La4Au2O9 (Pbcn) was studied in DFT (r2SCAN), where its G equals 46 GPa and its Young's modulus E equals 122 GPa.
Within anisotropic Eliashberg theory in r2SCAN, NaZr3N4 (Pm-3m) (spin-orbit: if heavy) is found to have a superconducting transition temperature from anisotropic Eliashberg theory in r2SCAN, including any correction for spin-orbit coupling of 2.5 K.
Within r2SCAN+rVV10, Pb7SCl12 (R-3) is found to have a total magnetic moment per atom of 0.00 Bohr magnetons per atom.
Within DFT (r2SCAN), InSn2Te3 (P-3m1) is found to have a G of 20 GPa and a Young's modulus E of 52 GPa.
BaIn2As2 (P63/mmc) was studied in r2SCAN+rVV10, where its total magnetic moment per atom equals 0.00 Bohr magnetons per atom.
GaSnO2 (R-3m) was studied in DFT (r2SCAN), where its total magnetic moment per atom equals 0.00 Bohr magnetons per atom.
Zn2Ge3O8 (P4_332) was studied in r2SCANh, where its cell volume per atom equals 10.6 Å3/atom. As measured, Zn2Ge3O8 (P4332) has a volume of 10.65 Å³/atom (diffraction).
Within DD-r2SCANH with spin-orbit coupling, Sc2SnO5 (Amm2) is found to have a calculated energy band gap of 5.62 eV.
Within Boltzmann transport at a constant relaxation time (r2SCAN's bands fitted to HSE06's, with spin-orbit coupling), Zn2PbSiAs4 (I-4) (temperature: 900, bands: hse06, doping: 19) is found to have a thermoelectric power from the band structure alone for 10¹⁹ electrons/cm³ at 900 K of -337 μV/K, a m*_cond (10¹⁹ electrons/cm³, 900 K) of 0.23 m0, an n-type complexity factor Nv*K* at 900 K and n = 10¹⁹ cm⁻³ of 2.9, a power factor S²σ at optimal electron doping at 900 K for a relaxation time of 10 fs of 31.4 μW/(cm K²), a (S²σ)_max for electron doping along the highest-PF axis (CRTA, τ = 10 fs, T = 900 K) of 37.3 μW/(cm K²) and a ratio of the maximum n-type power factor along the best axis to the worst-axis power factor at the same carrier concentration and 900 K of 2.2.
Within r2SCAN+rVV10, Pr3GaTe2 (Fddd) is found to have a mass per unit volume of 6.55 g/cm^3, an energy above the convex hull of competing phases of 16 meV per atom and a density of states at the Fermi energy of 0.26 per eV per atom.
gray As (R-3m) was studied in DFT (LDA), where its cell volume per atom equals 20.4 Å3/atom. In experiments on As (R-3m), the volume is 21.30 Å³/atom (4 K, diffraction).
SrMg2N2 (P-3m1) was studied in r2SCANh, where its calculated energy band gap equals 3.06 eV.
CuCdAuSiSe4 (I-4) was studied in DFT (r2SCAN), where its formation energy equals -0.38 eV/atom.
La2Co2Br (P-6m2) was studied in r2SCAN, from the optical spectrum, where its plasma frequency of the conduction electrons equals 1.99 eV.
Within DFT (r2SCAN), Ca7Sb3N2 (I4/mmm) is found to have a mass per unit volume of 3.77 g/cm^3, an energy above the convex hull of competing phases of 29 meV per atom, a crystal binding energy relative to isolated atoms of 3.89 eV/atom and a density of states at the Fermi energy of 0.28 per eV per atom.
The (111) surface of GaVO4 (Cmcm) was studied in DFT (r2SCAN), where its surface energy γ equals 0.76 J m-2.